Computed values

## Hg₂Zn₂SeTe₃ (112̄0) surface (space group P3m1), 4.4 Å thick film
DFT-HSE06 results
theoretical smallest valence-to-conduction band gap at the same k-point: 2.706 eV

## Sn₂PtSe₆ (space group P3̄1m)
r2SCAN+rVV10 results
theoretical smallest valence-to-conduction band gap at the same k-point: 1.268 eV

## FrAsH (space group C2/m), (010) surface, 11.5 Å film
HSEsol results
theoretical smallest valence-to-conduction band gap at the same k-point: 0.644 eV

## NaH2I (space group P21/m), sheet, 3 layers
HSE06+D3 results
remark: doubtful: the cell may not be fully relaxed
theoretical smallest valence-to-conduction band gap at the same k-point: 5.472 eV

## beta-SrHN
HSEsol results
theoretical smallest valence-to-conduction band gap at the same k-point: 3.087 eV

## BeZnTe₂ (010) surface (space group Pmc2₁), 14.3 Å thick film
DFT-PBEsol results
theoretical smallest valence-to-conduction band gap at the same k-point: 1.897 eV

## NaPSe₃ (space group P1̄)
DFT-HSE06 results
theoretical smallest valence-to-conduction band gap at the same k-point: 2.142 eV

## ordered Mg₀.₅Zn₀.₅O (100) surface (space group P4̄m2), 11.3 Å thick film
DFT-PBEsol results
theoretical smallest valence-to-conduction band gap at the same k-point: 1.842 eV
observed: Mg0.5Zn0.5O (alloy, P63mc): band gap 4.5 eV (film)

## Li₃YAs₂, (101̄0) thin film, ~11 Å thick, indexed on the ordered crystal's axes, outermost Li replaced by Na
DFT-HSE06 results
theoretical smallest valence-to-conduction band gap at the same k-point: 0.630 eV

## Li₂TlCl₃ (space group Immm)
DFT-HSE06 results
theoretical smallest valence-to-conduction band gap at the same k-point: 4.958 eV

## SrAgBi (112̄0) surface (space group R3̄m), 10.0 Å thick film
DFT-HSE06 results
remark: doubtful
theoretical smallest valence-to-conduction band gap at the same k-point: 0.291 eV

## Ga₄N₃P (112̄0) surface (space group R3m), 8.3 Å thick film
DFT-HSE06 results
theoretical smallest valence-to-conduction band gap at the same k-point: 1.279 eV

## CdAlCl₄ (space group P1̄), 2D sheet, 2 monolayers
sX-LDA results
theoretical smallest valence-to-conduction band gap at the same k-point: 3.652 eV

## SbAsO3 (space group P21/c)
HSE06+D3 results
theoretical smallest valence-to-conduction band gap at the same k-point: 4.727 eV

## K2Li2HfSe4 (space group C2/m), (010) surface, 4.0 Å film
DFT-PBEsol results
theoretical smallest valence-to-conduction band gap at the same k-point: 2.594 eV

## Mg2STe (space group I-42d), (110) surface, 8.6 Å film
HISS results
theoretical smallest valence-to-conduction band gap at the same k-point: 3.905 eV

## MgSnO₂ (space group Ama2)
HISS results
theoretical smallest valence-to-conduction band gap at the same k-point: 3.562 eV

## GaAl₄PAs₄ (100) surface (space group Imm2), 8.0 Å thick film
DFT-PBEsol results
theoretical smallest valence-to-conduction band gap at the same k-point: 1.140 eV

## Ga₄TeSeS₂ (space group Pm), 2D sheet, 1-layer
HISS results
theoretical smallest valence-to-conduction band gap at the same k-point: 2.603 eV

## BaSrZn2Sn2 (space group P-3m1), (11-20) surface, 4.6 Å film
optPBE-vdW results
theoretical smallest valence-to-conduction band gap at the same k-point: 0.386 eV

## K2LiGaAs2 (space group Cmce), (110) surface, 4.8 Å film
DFT-HSE06 results
theoretical smallest valence-to-conduction band gap at the same k-point: 1.634 eV

## low-cristobalite beryllium difluoride
DFT-HSE06 results
theoretical smallest valence-to-conduction band gap at the same k-point: 10.32 eV

## LuAgTe₂ (001) surface (space group P4̄2₁m), 9.2 Å thick film
AM05 results
theoretical smallest valence-to-conduction band gap at the same k-point: 1.875 eV

## ordered In₀.₂₅Ga₀.₇₅Se (space group Cm)
HSE06+D3 results
theoretical smallest valence-to-conduction band gap at the same k-point: 1.663 eV

## Cu₂HgGeS₂Se₂ (space group Fmm2)
DFT-HSE06 results
theoretical smallest valence-to-conduction band gap at the same k-point: 0.864 eV

## BiSF (112̄0) surface (space group P6₃mc), 8.1 Å thick film
HISS results
theoretical smallest valence-to-conduction band gap at the same k-point: 3.169 eV

## ZrSnSe₄ (space group Cmc2₁), 2D sheet, 2 monolayers
HSE12s results
theoretical smallest valence-to-conduction band gap at the same k-point: 1.300 eV

## Cs₂CuAuCl₂Br₄ (100) surface (space group I4/mmm), 11.2 Å thick film
DFT-r2SCAN results
theoretical smallest valence-to-conduction band gap at the same k-point: 0.542 eV

## SrZnO2 (space group R-3m), (11-20) surface, 5.7 Å film
DFT (LDA) results
theoretical smallest valence-to-conduction band gap at the same k-point: 2.297 eV
observed: SrZnO2 (Pnma): band gap 3.95 eV (nanostructure, optical absorption edge)

## InAlSe₃ (space group R3m)
HSEsol results
theoretical smallest valence-to-conduction band gap at the same k-point: 1.527 eV
m_h* (harmonic average over directions): 0.709 m_e

## RbAuSeS₂ (001) surface (space group C2/c), 13.7 Å thick film
r2SCAN+D4 results
theoretical smallest valence-to-conduction band gap at the same k-point: 2.059 eV

## HgInPSe (112̄0) surface (space group R3m), 6.3 Å thick film
HISS results
theoretical smallest valence-to-conduction band gap at the same k-point: 2.010 eV